Computed values

We ran optB88-vdW on a gold dopant on a lead site (next to 6 S) in Pb4S3Se (R-3m) (6.25% Au-doped) and found that its computed widest gap near the Fermi level is 0.490 eV and its computed gap between filled and empty levels is 0.000 eV.

We ran LDA on a gallium dopant on a germanium site in SiGeO4 (Cmmm) (25% Ga-doped, -2.25% (001) epitaxial strain ({001} in tetragonal indexing)) and found that its computed widest gap near the Fermi level is 3.890 eV and its computed gap between filled and empty levels is 0.000 eV.

Experiment gives AlN (wurtzite, P63mc) a band gap of 6.2 eV (300 K, direct). We ran r²SCAN on layered hexagonal AlN and found that its computed widest gap near the Fermi level is 4.087 eV and its computed gap between filled and empty levels is 4.087 eV.

When a tin dopant on a phosphorus site (site 4 of 6) in Al2GaIn3P6 (P3m1) (4.17% Sn-doped) is calculated with HSEsol, the computed widest gap near the Fermi level is 0.357 eV and the computed gap between filled and empty levels is 0.000 eV.

When a neutral vacancy on the magnesium sublattice in AlInMgO4 (Imma) (28-atom supercell) is calculated with PBE+D3(BJ), the computed widest gap near the Fermi level is 2.070 eV and the computed gap between filled and empty levels is 0.000 eV.

When Te6O11Br2 (Cmcm) is calculated with PBE+D3(BJ), the computed widest gap near the Fermi level is 2.688 eV and the computed gap between filled and empty levels is 2.688 eV.

Measurements on undoped AlAs (F-43m) find a band gap of 2.16 eV (298 K). We ran SCAN on a phosphorus dopant on an arsenic site in zincblende AlAs (on 1 of 16 sublattice sites) and found that its computed widest gap near the Fermi level is 1.720 eV and its computed gap between filled and empty levels is 1.720 eV.

When undoped SiO2 (quartz, P3121) is measured, the band gap is 9.0 eV (approximate). We ran HSE06@PBE on a neutral vacancy on the silicon sublattice in low cristobalite (SiO2) (24-atom supercell) and found that its computed widest gap near the Fermi level is 3.738 eV, its computed gap between filled and empty levels is 2.144 eV, its net spin moment of the cell is 4 μB and its largest spin moment on one atom is 0.565 μB.

We ran GGA-PBEsol on ScLuSi2O7 (C2) and found that its computed widest gap near the Fermi level is 4.697 eV and its computed gap between filled and empty levels is 4.697 eV.

In the lab, Zn2MgO3 (alloy, P63mc) shows a band gap of 3.99 eV (film, optical transmission). When Zn2MgO3 (P6_3mc) is calculated with B3LYP, the computed widest gap near the Fermi level is 3.532 eV and the computed gap between filled and empty levels is 3.532 eV.

Measurements on Mo2Se3Te (alloy, P63/mmc) find an optical gap of 1.42 eV (1 layer, photoluminescence peak). We ran SCAN on a neutral fluorine interstitial in Mo2Se3Te (P3m1) (24-atom supercell) and found that its computed widest gap near the Fermi level is 0.342 eV and its computed gap between filled and empty levels is 0.000 eV.

When GaAl2N3 (alloy, P63mc) is measured, the band gap is 4.87 eV (film, optical transmittance and reflectance). When GaAl2N3 (Cm) is calculated with HSE06@PBE, the computed widest gap near the Fermi level is 4.466 eV and the computed gap between filled and empty levels is 4.466 eV.

Experiment gives undoped Lu2O3 (Ia-3) a band gap of 5.79 eV (optical spectra). When a lead dopant on a lutetium site in A-type Lu2O3 (P-3m1) (doped at 1 in 12, biaxially strained by -1.5% in the (0001) plane) is calculated with GGA-PBE, the computed widest gap near the Fermi level is 3.010 eV and the computed gap between filled and empty levels is 0.000 eV.

When an aluminum dopant on an indium site in InSc3N4 (Cmmm) (on 1 of 4 sublattice sites) is calculated with LDA, the computed widest gap near the Fermi level is 0.548 eV and the computed gap between filled and empty levels is 0.548 eV.

When a neutral vacancy on the indium sublattice in InCu2ScO4 (P-3m1) (biaxially strained by -1% in the (0001) plane, cell of 32 atoms) is calculated with HSE03, the computed widest gap near the Fermi level is 1.733 eV, the computed gap between filled and empty levels is 0.000 eV, the net spin moment of the cell is 3 μB and the largest spin moment on one atom is 0.300 μB.

When GeSiCSn (Pmn2_1) is calculated with r2SCANh, the computed widest gap near the Fermi level is 0.787 eV and the computed gap between filled and empty levels is 0.787 eV.

When neutral boron on the gallium site in AlGaB2N4 (P3m1) (32-atom supercell) is calculated with GGA-PBEsol, the computed widest gap near the Fermi level is 3.536 eV and the computed gap between filled and empty levels is 3.536 eV.

Experimentally, SnZnO3 (R3c) has a band gap of 3.4 eV. We ran HSE06 on LiNbO3-type SnZnO3 and found that its computed widest gap near the Fermi level is 3.146 eV and its computed gap between filled and empty levels is 3.146 eV.

We ran PBE0 on W4S3Se4Te (P3m1) and found that its computed widest gap near the Fermi level is 1.640 eV and its computed gap between filled and empty levels is 1.640 eV.

When Y2InN3 (P-3m1) is calculated with revPBE, the computed widest gap near the Fermi level is 1.322 eV and the computed gap between filled and empty levels is 1.322 eV.

We ran optB88-vdW on a neutral vacancy on the selenium sublattice (site 1 of 3) in W2SSe3 (P3m1) (24-atom supercell) and found that its computed widest gap near the Fermi level is 0.578 eV and its computed gap between filled and empty levels is 0.578 eV.

Measurements on MoWS2Se2 (alloy, P63/mmc) find an optical gap of 1.74 eV (nanostructure, UV-Vis absorbance). When MoWS2Se2 (P3m1) is calculated with PBE+D3(BJ), the computed widest gap near the Fermi level is 0.728 eV and the computed gap between filled and empty levels is 0.728 eV.

We ran GGA-PBE on Sn substituting for Ge in GeSi5 (P-1) (1 in 4) and found that its computed widest gap near the Fermi level is 0.472 eV and its computed gap between filled and empty levels is 0.472 eV.

Experiment gives undoped WMoS4 (alloy, P63/mmc) a band gap of 1.4 eV (photoluminescence at ambient conditions). We ran LDA on a neutral W-on-S antisite (next to 3 Mo) in WMoS4 (P-6m2) (24-atom cell) and found that its computed widest gap near the Fermi level is 0.284 eV and its computed gap between filled and empty levels is 0.000 eV.

Experimentally, undoped Si3N4 (amorphous) has a band gap of 5.0 eV (approximate value). When a neutral N vacancy (site 1 of 2) in β-Si3N4 (P63/m) (28-atom cell) is calculated with GGA-PBE, the computed widest gap near the Fermi level is 2.245 eV and the computed gap between filled and empty levels is 0.000 eV.

We ran LDA on a phosphorus dopant on a sulfur site (site 4 of 4) in Zn2CdS3 (R3) (on 1 of 12 sublattice sites) and found that its computed widest gap near the Fermi level is 1.131 eV and its computed gap between filled and empty levels is 0.000 eV.

As measured, undoped CuI (F-43m) has a band gap of 2.95 eV (298 K). When a sulfur dopant on an iodine site in gamma-CuI (F-43m) (on 1 of 16 sublattice sites) is calculated with r²SCAN, the computed widest gap near the Fermi level is 1.725 eV and the computed gap between filled and empty levels is 0.000 eV.

Measurements on MoTe2 (P63/mmc) find a band gap of 0.88 eV (2H, 300 K, infrared measurement at ambient conditions). We ran PBE0 on 2H-MoTe2 (P6_3/mmc) and found that its computed widest gap near the Fermi level is 1.915 eV and its computed gap between filled and empty levels is 1.915 eV.

Experimentally, undoped SnO2 (P42/mnm) has a band gap of 3.6 eV (bulk). When a neutral vacancy on the oxygen sublattice (site 2 of 2) in SnO2 (Pbca) (48-atom supercell) is calculated with HSE06+D3(BJ)-ATM (remark: doubtful), the computed widest gap near the Fermi level is 1.555 eV.

When a neutral vacancy on the cadmium sublattice (next to 4 Te) in Cd4SSeTe2 (P3m1) (32-atom supercell) is calculated with PBE+D3(BJ), the computed widest gap near the Fermi level is 0.263 eV and the computed gap between filled and empty levels is 0.000 eV.

We ran WC on a lead dopant on an antimony site (site 2 of 2) in a sheet of GeSb2Te4 (25% Pb-doped) and found that its computed widest gap near the Fermi level is 0.558 eV and its computed gap between filled and empty levels is 0.000 eV.

When PbBa2O4 (I4/mmm) is measured, the optical gap is 1.45 eV (from a Tauc plot, at an unstated temperature, by diffuse reflectance, on a powder). When a fluorine dopant on an oxygen site (2-fold site) in K2NiF4-type PbBa2O4 (25% F-doped) is calculated with GGA-PBE, the computed widest gap near the Fermi level is 0.249 eV and the computed gap between filled and empty levels is 0.000 eV.